Task: estimate the PBE result for ScAuF4 (R-3m) (remark: doubtful).
Answer: hole mass (harmonic mean over directions) 4.650 m_e

Task: estimate the PBE+D3(BJ) result for Mg3ZnO4 (#215) ((001) biaxial strain, ε = -1%).
Answer: volume 12 Å³ per atom

Q: What does PET-OMat-S (machine-learned potential) give for In2BAl2N5 (R3m)?
A: The lowest optical phonon at the zone centre (negative if imaginary) is -129.5 cm⁻¹.

Q: What does PBE give for tetragonal SrSnO3 (I4/mcm)?
A: The density is 6.183 g/cm³, the mean distance to the nearest neighbour is 2.183 Å, the lattice constant a is 5.730 Å, the lattice constant c is 8.321 Å and the shortest distance from Sn to another atom is 2.075 Å.
Measurements on SrSnO3 (orthorhombic, Pnma) find a density of 6.56 g/cm³ (powder, X-ray density).

Q: What does PBE give for TiReSi (#189) ([0001] axis strained uniaxially by +3%) (remark: without LO-TO splitting)?
A: The highest zone-center phonon frequency is 464 cm⁻¹.

Q: What does PET-OMat-S (machine-learned potential) give for TaVN2 (#174)?
A: The formation energy is -1.1 eV per atom.

Q: What does PET-OMat-S (machine-learned potential) give for Cd2AsBr (P3m1)?
A: The bulk modulus is 21 GPa.

Task: estimate the vdW-DF result for Ge2N2O (Cmc21).
Answer: volume 15 Å³ per atom
When it is measured, the volume is 13.68 Å³/atom (diffraction).

Task: estimate the revPBE+D3 result for InAlO3 (#8) ((001) biaxial strain, ε = -3%).
Answer: energy relative to the unstrained cell 10.97 meV/atom and mean in-plane stress, positive in tension -4.880 GPa

Q: What does PBE give for HfZr2Ti2N5 (I4/mmm) (-1.2% biaxial strain in the (110) plane)?
A: The lattice constant a is 3.148 Å, the lattice constant c is 22.13 Å, the density is 7.979 g/cm³, the mean distance to the nearest neighbour is 2.177 Å, the shortest distance from Ti to its first shell of neighbours is 2.175 Å and the longest distance from Ti to its first shell of neighbours is 2.246 Å.

Q: What does HSE06 give for a nanosheet of HfSnS4?
A: The calculated band gap is 1.2 eV.

Q: What does r2SCAN give for Ta3MoSe6 (#146) (remark: doubtful: it includes the strain energy of another functional's geometry)?
A: The formation energy is -0.6 eV per atom.

Q: What does PBE give for WCo2Al (Fm-3m) (no spin)?
A: The volume is 13 Å³ per atom.

Task: estimate the LDA result for Sn2S3Se (#8).
Answer: volume 22 Å³ per atom

Task: estimate the PBE result for LuFe2O4 (C2/m) (+2% biaxial strain in the (001) plane, other dimensions held).
Answer: mean distance to the nearest neighbour 2.026 Å, shortest distance from Fe to its first shell of neighbours 1.981 Å and longest distance from Fe to its first shell of neighbours 2.191 Å

Task: estimate the PBE result for Zr2Si3C5 (#160).
Answer: volume 13 Å³ per atom

Q: What does Stillinger-Weber (force field) give for Hg2SeS (#115) ((100) biaxial strain, ε = -1.2%)?
A: The energy relative to the unstrained cell is 2.253 meV/atom and the mean in-plane stress, positive in tension is -1.123 GPa.

Q: What does SevenNet-l3i5 (machine-learned potential) give for Pt3NiGeSi3 (Pm)?
A: The formation energy is -0.6 eV per atom.

Q: What does MACE-MPA-0 (machine-learned potential) give for MgTiO3 (#8)?
A: The formation energy is -3.0 eV per atom.
In experiments on MgTiO3 (R-3), the formation enthalpy is -1572 kJ/mol (powder, 298 K, quoted from thermochemical tables).

Task: estimate the PBE result for ScZnInO4 (R3m) (+1% biaxial strain in the (0001) plane).
Answer: lattice constant a 3.472 Å, lattice constant c 26.64 Å, density 5.180 g/cm³, mean distance to the nearest neighbour 2.063 Å, shortest distance from Zn to its first shell of neighbours 1.997 Å and longest distance from Zn to its first shell of neighbours 2.076 Å

Task: estimate the PBEsol result for rock-salt SnAs (Fm-3m).
Answer: bulk modulus 74 GPa

Task: estimate the Stillinger-Weber (force field) result for HgZnTe2 (#160) ((11-20) biaxial strain, ε = +1.2%).
Answer: lowest optical phonon at the zone centre (negative if imaginary) 45.50 cm⁻¹

Q: What does PBE give for Pd3Ir (#221) (remark: doubtful)?
A: The mean Fermi velocity is 3.088 10⁵ m/s.

Q: What does PBE give for vacancy-ordered double perovskite Cs2SnCl6 ((001) biaxial strain, ε = +2%)?
A: The volume is 35 Å³ per atom.
As measured, unstrained Cs2SnCl6 (Fm-3m) has a volume of 30.77 Å³/atom (diffraction).

Q: What does PBEsol give for BaSi (#63) ((001) biaxial strain, ε = +3%)?
A: The lattice constant a is 5.130 Å, the lattice constant b is 12.32 Å, the lattice constant c is 4.042 Å, the density is 4.301 g/cm³, the mean distance to the nearest neighbour is 2.940 Å and the shortest distance from Ba to its first shell of neighbours is 3.414 Å.
In experiments on BaSi (Cmcm), a = 5.028, b = 11.929, c = 4.131 Å (diffraction, on the paper's own axes). In experiments on unstrained BaSi (Cmcm), the density is 4.433 g/cm³ (X-ray).

Q: What does vdW-DF give for FePtNi2 (#166)?
A: The density of states within about 0.2 eV of the Fermi level is 1.134 states/eV per atom, the mean Fermi velocity is 3.089 10⁵ m/s, the spin polarisation near the Fermi level is -67.48 % and the largest spin moment on one atom is 2.791 μB.

Task: estimate the PBE result for MgZnSc4Se8 (#216).
Answer: calculated band gap 0.6 eV

Task: estimate the GFN1-xTB (tight binding) result for cubic TiC (2.5 GPa).
Answer: volume 10 Å³ per atom
Measurements on TiC (Fm-3m) at ambient pressure find a volume of 10.13 Å³/atom (diffraction).

Task: estimate the r2SCAN result for Si5Ge3 (#215) (1.5 GPa).
Answer: volume 21 Å³ per atom

Task: estimate the r2SCAN result for SiO2 (P6222) (+3% uniaxial strain along [0001], other dimensions held).
Answer: mean distance to the nearest neighbour 1.621 Å, shortest distance from Si to its first shell of neighbours 1.621 Å and longest distance from Si to its first shell of neighbours 1.621 Å

Task: estimate the PBEsol result for a sheet of MoS2.
Answer: ionization potential 6.0 eV

Task: estimate the EAM (force field) result for α-Fe.
Answer: volume 12 Å³ per atom
Measurements on it find a volume of 11.76 Å³/atom (298 K, diffraction).